- orthorhombic Ta<sub>3</sub>OsSi<sub>3</sub> (space group Cmcm, orthorhombic): r²SCAN volume per atom 15.0 Å³/atom
- cubic MgRhSb (space group F-43m, cubic): r2SCAN+rVV10 volume per atom 19.7 Å³/atom
- InGeAsO6 (space group P42nm): r2SCAN+rVV10 volume per atom 10.2 Å³/atom
- monoclinic Hf<sub>2</sub>Zr<sub>2</sub>TiC<sub>3</sub>N<sub>2</sub> (space group C2/m, monoclinic): PBEsol volume per atom 11.7 Å³/atom
- Cs4Mg3As2S2 (space group P2): HSE06+D3 volume per atom 29.6 Å³/atom
- orthorhombic antiperovskite Ca<sub>3</sub>AsN: r2SCAN+rVV10 volume per atom 21.1 Å³/atom; vs observed: volume = 21.45 Å³/atom (diffraction)
- rhombohedral MgW<sub>2</sub>N<sub>4</sub> (space group R-3m, rhombohedral): r²SCAN volume per atom 9.6 Å³/atom
- BaAg2GeS4 (space group I-42m): r2SCAN+rVV10 volume per atom 23.2 Å³/atom; vs observed: volume = 23.36 Å³/atom (diffraction)
- monoclinic Cs<sub>3</sub>Bi<sub>2</sub>(PO<sub>4</sub>)<sub>3</sub> (space group C2/c, monoclinic): r²SCAN volume per atom 16.6 Å³/atom
- hexagonal ZnSc<sub>3</sub>N<sub>2</sub> (space group P6<sub>3</sub>/mmc, hexagonal): r²SCAN volume per atom 14.3 Å³/atom
- tetragonal Mn<sub>5</sub>Rh<sub>4</sub>Au<sub>4</sub>Sn (space group P4/nmm, tetragonal): r²SCAN volume per atom 15.6 Å³/atom
- tetragonal Zn<sub>4</sub>Sb<sub>5</sub>I (space group I-4, tetragonal): r2SCAN+rVV10 volume per atom 30.0 Å³/atom
- monoclinic CaHg<sub>3</sub>Cd<sub>3</sub>O<sub>6</sub>(OH)Cl (space group C2/m, monoclinic): r2SCAN+rVV10 volume per atom 15.5 Å³/atom
- orthorhombic ScTi<sub>2</sub>N<sub>3</sub> (space group Immm, orthorhombic): r²SCAN volume per atom 10.0 Å³/atom
- monoclinic Na<sub>2</sub>Dy<sub>2</sub>Cu<sub>4</sub>Sc<sub>2</sub>S<sub>9</sub> (space group C2/m, monoclinic): r²SCAN volume per atom 19.4 Å³/atom
- rhombohedral Sr<sub>2</sub>Pt<sub>6</sub>Si (space group R-3m, rhombohedral): r²SCAN volume per atom 18.5 Å³/atom